crystal, symmetry, case, experiment, method, result
Ir2Te3Se3(100) slab, Pmn2_1, -, -, r2SCAN+rVV10, surface energy 0.71 J/m2
CuHg2PCl2, I-42d, -, -, hybrid DFT (HSE06), computed least direct gap 1.60 eV; density 5.85 g/cm³; energy above competing phases 13 meV/atom
Mn2O(AsO4), Pnnm, -, -, r2SCAN+U, bulk modulus 84 GPa
PbO, P2_13, -, -, DFT (r2SCAN), electronic permittivity by r2SCAN 6.11
cubic HfO2, Fm-3m, -, "HfO2 (P21/c): shear modulus 109.2 GPa (powder, sonic resonance at room temperature); HfO2 (monoclinic, P21/c): Young's modulus 240 GPa (298 K)", DFT (r2SCAN), shear modulus 123 GPa; Young's modulus 321 GPa
Ba8Ag2SnTe5, I4/mmm, neutral Ag vacancy, -, r2SCAN+rVV10, change of the net moment by a vacancy 0.89 μB
TlCl3, Pnnm, -, -, DD-r2SCANH with spin-orbit coupling, computed band gap 3.16 eV
Sn6SiO8, F-43m, -, -, DFT (r2SCAN), density 5.19 g/cm³; cohesive energy 4.80 eV/atom